Sr7Re4O19 (C2/m): theory against experiment

Volume
- calculated, DFT (r2SCAN): 13.05 Å³/atom
- measured: 13.08 Å³/atom (diffraction)